Simulation summary

Pt$_{3}$Sc$_{2}$Si$_{2}$ [Pbam, orthorhombic] by PBEsol → ΔE$_{f}$ -1.23 eV per atom
Ba$_{4}$O$_{6}$Zr [R-3c, rhombohedral] by PW91 (remark: doubtful: it includes the strain energy of another functional's geometry) → ΔE$_{f}$ -2.95 eV per atom
HfO$_{4}$Ti [P2$_{1}$/m, monoclinic] by r²SCAN (remark: doubtful: it includes the strain energy of another functional's geometry) → ΔE$_{f}$ -3.50 eV per atom [measured: HfO4Ti (orthorhombic alpha-PbO2 type, disordered, Pbcn): formation enthalpy = -2034 kJ/mol (powder, 298 K, oxide-melt solution calorimetry with tabulated oxide enthalpies)]
AlGa$_{2}$InSb$_{4}$ [Cm, monoclinic] by SevenNet-l3i5 (machine-learned potential) → ΔE$_{f}$ -0.14 eV per atom
Ag$_{2}$B$_{6}$Lu [Cmmm, orthorhombic] by PET-OMAD-S (machine-learned potential) → ΔE$_{f}$ 0.14 eV per atom
GeNiPtSi [Pmn2$_{1}$, orthorhombic] by PBEsol → ΔE$_{f}$ -0.54 eV per atom
BaO$_{6}$SrZr$_{2}$ [P4/mmm, tetragonal] by PBEsol (remark: doubtful) → ΔE$_{f}$ -3.36 eV per atom
WS2 [P63/mmc] by r2SCAN+rVV10 → ΔE$_{f}$ -0.97 eV per atom [measured: formation enthalpy = -62 kcal/mol (298 K)]
As$_{2}$BaHgSr [P3m1, trigonal] by PBE (remark: doubtful: it includes the strain energy of another functional's geometry) → ΔE$_{f}$ -0.78 eV per atom
BiSSe$_{2}$Y [R3m, rhombohedral] by SCAN (remark: doubtful: it includes the strain energy of another functional's geometry) → ΔE$_{f}$ -1.29 eV per atom
AsGa$_{2}$In$_{4}$P$_{3}$Sb$_{2}$ [Cm, monoclinic] by MACE-MPA-0 (machine-learned potential) → ΔE$_{f}$ -0.20 eV per atom
cristobalite-type GeO$_{2}$ [P4$_{1}$2$_{1}$2, tetragonal] by PBEsol → ΔE$_{f}$ -1.63 eV per atom [measured: GeO2 (phase not stated): formation enthalpy = -580 kJ/mol (298 K)]
Bi4SSe5 [C2/m], sheet, 1 layer by LDA (remark: doubtful: it includes the strain energy of another functional's geometry) → ΔE$_{f}$ -0.32 eV per atom
monoclinic HNaO by RPBE (remark: doubtful: it relaxed to a cell whose proportions differ from the given one's by over 8%) → ΔE$_{f}$ -1.31 eV per atom [measured: HNaO (rhombic, Cmcm): formation enthalpy = -425 kJ/mol (298 K)]
Cu2Sb [P4/nmm] by MACE-MPA-0 (machine-learned potential) → ΔE$_{f}$ 0.02 eV per atom [measured: formation enthalpy = -12 kJ/mol (thermochemical compilation)]
GeSiSn [P3m1, trigonal] by PET-OMat-S (machine-learned potential) → ΔE$_{f}$ 0.12 eV per atom
AuCoGe$_{2}$ [Pmn2$_{1}$, orthorhombic] by MACE-MPA-0 (machine-learned potential) → ΔE$_{f}$ 0.02 eV per atom
O$_{4}$SiSn [I4$_{1}$/amd, tetragonal] by PBE+D3(BJ) (remark: doubtful: it includes the strain energy of another functional's geometry) → ΔE$_{f}$ -2.18 eV per atom
In$_{3}$N$_{8}$Sc$_{4}$Y [Pm, monoclinic] by PBEsol → ΔE$_{f}$ -1.18 eV per atom
GaIn$_{4}$Sb$_{5}$ [Imm2, orthorhombic] by PBEsol → ΔE$_{f}$ -0.08 eV per atom
CdMnO$_{7}$V$_{2}$ [C2, monoclinic] by PBEsol (remark: not the ground state; doubtful: it includes the strain energy of another functional's geometry) → ΔE$_{f}$ -2.05 eV per atom
Mo$_{3}$Se$_{2}$Te$_{6}$W [Pm, monoclinic] by LDA (remark: doubtful: it includes the strain energy of another functional's geometry) → ΔE$_{f}$ -0.34 eV per atom
TaVWN3 [P-6] by PET-OMat-S (machine-learned potential) → ΔE$_{f}$ -0.86 eV per atom
CdO$_{3}$Sn [C2/m, monoclinic] by revPBE → ΔE$_{f}$ -1.17 eV per atom